formula	space group	case	experimental value	method	electronic contribution to the dielectric constant
KVO3 (potassium vanadium oxide)	Pbcm, #57	-	-	r2SCANh	3.03
wurtzite BeO	P63mc	-	electronic permittivity 2.9 (square of refractive index)	PBEsol	3.13
zinc-blende CuCl	-	-	electronic permittivity 3.7	PBE	5.27
BiSbTeSe2	R3m, #160	after r2SCAN+rVV10 structural relaxation	BiSbTeSe2 (alloy, R-3m): electronic permittivity 35 (in the basal plane, infrared reflectance and interference fringes)	r2SCAN+rVV10 with independent particles and r2SCAN+rVV10's gap	23.6
defect stannite HgIn2Te4	-	-	electronic permittivity 8.57 (defect stannite, single crystal, in the basal plane, 300 K, infrared reflectivity)	PBE0	8.59
zinc-blende InSb	F-43m, #216	-	electronic permittivity 15.68 (300 K, THz-TDS and far-FTIR reflectivity)	HSE06	14.5
B1 NaCl	-	-	electronic permittivity 2.34	HSE06	2.38
NdPO4	P21/c	-	-	RPBE	3.44
perovskite RbMnF3	Pm-3m	-	electronic permittivity 2.1 (300 K, infrared reflectivity)	PBE+U	2.36
spinel ZnGa2O4	-	-	electronic permittivity 3.78 (single crystal, infrared ellipsometry)	revPBE	4.31
Ba2GdNbO6 (barium gadolinium niobium oxide)	I4/m, #87	-	-	HSEsol	4.32
cubic Sc2O3	Ia-3	-	electronic permittivity 3.96 (square of refractive index)	HSE06+D3	3.92